First-principles data

At the revPBE level, zinc-blende GaN shows a computed band gap of 1.9 eV. Experimentally, it has a band gap of 3.3 eV (zincblende, 0 K).

At the DFT-PBE level, hcp Cu shows a volume of 12 Å³ per atom. In the lab, Cu (Fm-3m) shows a volume of 11.81 Å³/atom (diffraction).

At the DFT-PBE level, the In3As2Sb (1 0 0) surface (Imm2) (8.9 Å film) shows a surface energy of 0.4 J/m².

According to PBEsol+D3(BJ)-ATM+SOC, a free-standing 2D crystal of 3R-WS2 (R3m) (1 layer) has an ionization potential of 5.5 eV. In experiments on WS2 (R3m), the ionisation energy is 5.74 eV (film, 1 layer).

At the r²SCAN+D3(BJ) level, the In2AlP2As (11-20) surface (P3m1) (6.2 Å film) shows an electron affinity of 4.6 eV.

According to DFT (r2SCAN), the NaMnP (1 0 0) surface (P4/nmm) (5.6 Å film) has a density of states within about 0.2 eV of the Fermi level of 0.434 states/eV per atom, a spin polarisation near the Fermi level of 32.85 % and a largest spin moment on one atom of 2.985 μB.

At the DFT-PBE level, a phosphorus dopant on a silicon site (site 4 of 8) in SnGe3Si8 (P3m1) (1 in 24) shows a lattice constant a of 3.995 Å, a lattice constant c of 19.43 Å, a mean distance from the doped site to its 4 nearest neighbours of 2.389 Å and a change in volume per atom of -0.148 %.

According to LDA+U, the (11-20) surface of ZnGeN2 (R3m) (9.7 Å film) has an ionization potential of 5.9 eV.

At the MACE-MPA-0 (machine-learned potential) level, the hcp Pb (10-10) surface (P63/mmc) (9.0 Å film) shows a surface energy of 0.3 J/m². Experiment gives Pb (Fm-3m) a mean surface energy of 0.56 J/m² (generally measured just below the melting point).

According to DFT-PBE, Sn4Ge3C (P-43m) has a formation energy of 0.4 eV per atom.

According to SevenNet-0 (machine-learned potential), a neutral vacancy on the nitrogen sublattice in willemite-II Si3N4 (28-atom cell, N-rich) has a formation energy of 5.1 eV.

According to PET-OMat-S (machine-learned potential), the Zr2NbN3 (10-10) surface (P-3m1) (11.0 Å film) has a surface energy of 2.2 J/m².

At the DFT-PBEsol level, a free-standing 2D crystal of GaTe shows an ionization potential of 5.3 eV.

According to DFT-PBE, the simple cubic Ge (0 0 1) surface (13.5 Å film) has a work function of 4.4 eV. Measurements on Ge (Fd-3m) find a work function of 4.77 eV ((001) face).

At the WC level, the (110) surface of CoPd2Ni (Pmm2) (6.4 Å film) (remark: doubtful: it includes the strain energy of another functional's geometry) shows a surface energy of 2.0 J/m².

According to DFT (r2SCAN), the (001) surface of B20 NiSi (P213) (8.9 Å film) has a density of states within about 0.2 eV of the Fermi level of 0.287 states/eV per atom.

At the MACE-MPA-0 (machine-learned potential) level, Al5PAs4 (R3m) shows an elastic constant C44 of 32.41 GPa, a Poisson's ratio (Hill average) of 0.315, a Vickers hardness (empirical estimate) of 5.534 GPa, a longitudinal speed of sound in a polycrystal of 6.331 km/s, a transverse speed of sound in a polycrystal of 3.288 km/s and an elastic Debye temperature of 386.3 K.

At the DFT-PBE level, the zinc-blende ZnS (1 1 0) surface (F-43m) (13.3 Å film) shows a computed smallest direct gap of 2.424 eV. Experiment gives bulk ZnS (cubic, F-43m) a band gap of 3.68 eV (298 K).

At the hybrid DFT (HSE06) level, the BAlN2 (11-20) surface (P3m1) (5.7 Å film) shows an electron affinity of 2.4 eV.

According to Stillinger-Weber (force field), Zn6Te4SSe (P-4m2) has a bulk modulus of 71 GPa.

At the GFN1-xTB (tight binding) level, GaAs shows a shear modulus (Hill average) of 26.15 GPa, a Young's modulus (Hill average) of 67.92 GPa, an elastic constant C11 of 82.70 GPa, an elastic constant C12 of 43.02 GPa, an elastic constant C44 of 31.46 GPa and a Poisson's ratio (Hill average) of 0.299. Experiment gives GaAs (F-43m) a shear modulus of 48.8 GPa (zincblende, isotropic polycrystal average), a Young's modulus of 118 GPa, a C11 of 119.1 GPa, a C12 of 53.8 GPa (zincblende, 300 K, recommended value), a C44 of 59 GPa (cubic, single crystal, 298 K, adiabatic) and a Poisson's ratio of 0.29 (sphalerite).

At the DFT-PBEsol level, the (100) surface of ThCu2Si2 (P4/nmm) (6.1 Å film) shows a density of states within about 0.2 eV of the Fermi level of 0.679 states/eV per atom.

According to SCAN, LuSc2N3 (C2/m) has a computed widest gap near the Fermi level of 0.254 eV and a computed gap between filled and empty levels of 0.254 eV.

According to DFT (LDA), a free-standing 2D crystal of WMoO6 (Pm) (2 layers) has a computed band gap of 0.7 eV.